Simulation summary

## cubic H₆OsSr₂ [Fm3̄m]
r²SCAN+D3 results
average volume per atom: 12.1 Å^3/atom

## rhombohedral I₆PSb [R3]
r²SCAN+rVV10 results
average volume per atom: 40.1 Å^3/atom

## beta-BiKS₂
DFT-r2SCAN results
average volume per atom: 27.3 Å^3/atom
experiment: volume = 27.18 Å³/atom (293 K, diffraction)

## cubic GeLi₂Zn [F4̄3m]
DFT-HSE06 results
average volume per atom: 14.3 Å^3/atom
experiment: volume = 14.28 Å³/atom (diffraction)

## Tc2BeB2 [P4/mbm]
DFT-r2SCAN results
average volume per atom: 9.4 Å^3/atom

## Sr2Ni5Ge3 [R-3m]
DFT (LDA) results
average volume per atom: 16.6 Å^3/atom

## hexagonal As₄Rh₆Y [P6̄m2]
DFT-r2SCAN results
average volume per atom: 15.5 Å^3/atom

## rhombohedral F₃LiMg [R3c]
DFT-r2SCAN results
average volume per atom: 9.9 Å^3/atom